First-principles data

crystal, symmetry, measured, functional, remark, formation energy from the elements [eV/atom]
K2CaPbI6, Fm-3m, -, DFT (LDA), doubtful: it includes the strain energy of another functional's geometry, -1.53
RbInMo2O8 (rubidium indium molybdate), P-3m1, -, DFT-PBEsol, -, -2.02
MoTaSi, P-62m, -, DFT-r2SCAN, -, -0.56
In5Sb3As2, C2, -, PBEsol+D3(BJ), doubtful: it includes the strain energy of another functional's geometry, -0.03
Bi2Hf6As, P-62m, -, MS-B86bl, doubtful: it includes the strain energy of another functional's geometry, -0.39
Cr10WMn, P-1, -, PET-OMat-S (machine-learned potential), -, 0.04
AlAsS2, P2/c, -, DFT-PBEsol, -, -0.58
AlNbO4 (aluminum niobate), P2/c, -, DFT-r2SCAN, -, -3.14
PtTlAsO6, P312, -, DFT-PBEsol, -, -0.97
NiCo, Pm-3m, -, DFT-PBEsol, -, 0.18
PbCdTl2S4, I-42m, -, MACE-MPA-0 (machine-learned potential), -, -0.29
Ga2ZnCu, Cmcm, -, DFT (LDA), doubtful: it includes the strain energy of another functional's geometry, -0.01
Li2BaO2, I41/amd, -, WC, -, -2.09
Al2Co4MnCr, P4/mmm, -, DFT-r2SCAN, -, -0.30
BiLiK2, Cmcm, -, DFT-r2SCAN, -, -0.56
cubic RbCdCl3, Pm-3m, RbCdCl3 (Pnma): formation enthalpy -856.3 kJ/mol (by solution calorimetry), revTPSS, doubtful: it includes the strain energy of another functional's geometry, -1.48